DFT results

Q: What does mBEEF give for Al2PtCu [#47]?
A: The calculated bandgap energy is 0.00 eV.

Task: estimate the vdW-DF3-opt2 result for KTlCl2 [#166].
Answer: calculated bandgap energy 3.54 eV

Task: estimate the HSE06 result for Zn3S2Se [#160] (+4.5% biaxial strain in the (0001) plane).
Answer: calculated bandgap energy 2.64 eV

Task: estimate the PBEsol result for GaInPSb [#25].
Answer: calculated bandgap energy 0.00 eV

Task: estimate the r²SCAN+rVV10 result for MnSrF6 [#166].
Answer: calculated bandgap energy 3.35 eV

Q: What does r²SCAN+D3(BJ) give for Pd3Cs2Se4 [#69]?
A: The calculated bandgap energy is 1.22 eV.

Q: What does HSE06 give for Ti2Nb [#227] (on the lattice of NbV2)?
A: The calculated bandgap energy is 0.00 eV.
In the lab, unstrained Ti2Nb (phase not stated) shows a band gap of 0 eV (a metal, no gap).

Q: What does HSE06 give for BiInO4 [#15]?
A: The calculated bandgap energy is 1.09 eV.

Task: estimate the HSE06 result for SrPd2SiP [I4mm].
Answer: calculated bandgap energy 0.00 eV

Task: estimate the HSE06 result for AuBa2P [#225] (+1.5% biaxial strain in the (111) plane).
Answer: calculated bandgap energy 1.00 eV

Task: estimate the HSE06 result for SrCs2F4 [#139] (-0.5% biaxial strain in the (001) plane).
Answer: calculated bandgap energy 7.63 eV

Task: estimate the B3PW91 result for SrClBr [#166].
Answer: calculated bandgap energy 6.26 eV

Task: estimate the HSE06+D3(BJ) result for YLiTe2 [#160].
Answer: calculated bandgap energy 2.20 eV

Task: estimate the HSE06 result for rock-salt ScAs [Fm-3m].
Answer: calculated bandgap energy 0.00 eV
In experiments on it, the band gap is 0 eV (metallic, no gap).

Task: estimate the vdW-DF2 result for antifluorite dimagnesium silicide.
Answer: calculated bandgap energy 0.35 eV
Measurements on Mg2Si (Fm-3m) find a band gap of 0.79 eV.

Q: What does HSE06 give for La2CN2O2 [#164]?
A: The calculated bandgap energy is 5.08 eV.

Task: estimate the WC result for CaSrB4C4 [#97].
Answer: calculated bandgap energy 0.36 eV

Q: What does HSE06 give for HZnOF [#62] (+1.5% shear strain between [100] and [010])?
A: The calculated bandgap energy is 4.76 eV.
In experiments on unstrained HZnOF (Pna21), the optical gap is 3.6 eV (298 K, direct transition assumed in Tauc analysis, UV-Vis Tauc plot).

Q: What does r²SCAN+rVV10 give for AuTi2H2 [#139]?
A: The calculated bandgap energy is 0.00 eV.

Q: What does GW (G₀W₀@HSE06) give for Ag4S3O3 [#1] (+2% biaxial strain in the (100) plane, other dimensions held) (remark: doubtful)?
A: The calculated bandgap energy is 0.93 eV.

Q: What does HSE06 give for Ag3AuLa2 [#25]?
A: The calculated bandgap energy is 0.00 eV.

Task: estimate the PBEsol result for Al2InP3 [#9].
Answer: calculated bandgap energy 1.52 eV

Q: What does HSE06 give for Al4In2N5As [#8]?
A: The calculated bandgap energy is 0.00 eV.

Task: estimate the r2SCAN result for Cu4Si [#87] (+2.25% uniaxial strain along [001]).
Answer: calculated bandgap energy 0.00 eV